hybrid DFT (HSE06) predicts that CsAgP2S6 [C2] has a theoretical band-gap energy of 3.23 eV.
hybrid DFT (HSE06) gives NaCuNiF6 [R3, #146] a theoretical band-gap energy of 2.31 eV.
hybrid DFT (HSE06) predicts that LuBiF6 [Fm-3m] has a theoretical band-gap energy of 6.78 eV.
PBE0 gives NaH2P3O6F6 [C2/c, #15] a theoretical band-gap energy of 8.40 eV.
HSEsol predicts that rubidium cadmium tribromide [Pnma, #62] has a theoretical band-gap energy of 4.05 eV.
hybrid DFT (HSE06) gives RbTe [Pbam, #55] a theoretical band-gap energy of 1.64 eV.
hybrid DFT (HSE06) gives lithium silicofluoride [R3, #146] a theoretical band-gap energy of 11.02 eV.
r²SCAN+U predicts that chromium(III) vanadate [Cmmm, #65] has a theoretical band-gap energy of 0.00 eV. As measured, CrVO4 (phase II) has a band gap of 2.6 eV.
hybrid DFT (HSE06) predicts that yttrium oxide bromide [P4/nmm, #129] has a theoretical band-gap energy of 5.70 eV.
hybrid DFT (HSE06) predicts that ZnBe2CrN4 [I-4, #82] has a theoretical band-gap energy of 2.11 eV.
DFT (r2SCAN) predicts that KCaCo2N2 [P-4m2, #115] has a theoretical band-gap energy of 0.00 eV.
GW (G0W0 from r²SCAN) predicts that Li2HgSc2Te5 [R3m, #160] (start: r²SCAN) has a theoretical band-gap energy of 1.20 eV.
r²SCAN+rVV10 predicts that stannite copper magnesium tin sulfide has a theoretical band-gap energy of 0.63 eV. In the lab, Cu2MgSnS4 (I-42m) shows a band gap of 1.6 eV.
r²SCAN+D4 predicts that RhSbSe [Pmn21, #31] has a theoretical band-gap energy of 0.00 eV.
hybrid DFT (HSE06) predicts that RbScTiO4 [I-4, #82] has a theoretical band-gap energy of 5.80 eV.
hybrid DFT (HSE06) gives NaBC [P63/mmc, #194] a theoretical band-gap energy of 1.88 eV.
DFT (PBE) gives β-KSbP2Se6 a theoretical band-gap energy of 1.80 eV.
DD-r²SCANH with spin-orbit coupling predicts that copper vanadium selenide [P-43m, #215] has a theoretical band-gap energy of 1.73 eV.
hybrid DFT (HSE06) gives diyttrium dioxide sulfide [P63/mmc, #194] a theoretical band-gap energy of 3.98 eV. As measured, Y2O2S (P-3m1) has a band gap of 4.7 eV.
hybrid DFT (HSE06) predicts that strontium bromoiodide [Pnma, #62] has a theoretical band-gap energy of 4.62 eV. Experiment gives SrIBr (Pnma) an optical gap of 5.7 eV (78 K).
HSE06 with spin-orbit coupling predicts that OsSbTe [P21/c, #14] has a theoretical band-gap energy of 1.36 eV.
DFT (r2SCAN) gives Na5CoO4 [C2] a theoretical band-gap energy of 0.87 eV.
DFT (r2SCAN) gives K4Ag3O4 [C2/m] a theoretical band-gap energy of 0.54 eV.
r²SCAN+U predicts that CrCl [Cmcm, #63] has a theoretical band-gap energy of 1.09 eV.
DFT (PBE) predicts that copper(II) sulphide [Pa-3, #205] has a theoretical band-gap energy of 1.05 eV.
PBE0 predicts that CsTlF2 [Fd-3m, #227] has a theoretical band-gap energy of 5.77 eV.
hybrid DFT (HSE06) predicts that LuO(IO3) [C2/m, #12] has a theoretical band-gap energy of 4.07 eV.
hybrid DFT (HSE06) predicts that Na2Zn(SeO4)2·2H2O [P-1, #2] has a theoretical band-gap energy of 5.49 eV.
hybrid DFT (HSE06) gives K2CrTe2 [C2/m, #12] a theoretical band-gap energy of 0.47 eV.
DFT (r2SCAN) predicts that TiBeSi2 [I4/mmm] has a theoretical band-gap energy of 0.00 eV.
r²SCANh predicts that Ra2BaWO6 [Fm-3m, #225] has a theoretical band-gap energy of 3.94 eV.
r²SCAN+rVV10 gives Na3Sr3AlP4 [P63mc, #186] a theoretical band-gap energy of 1.40 eV.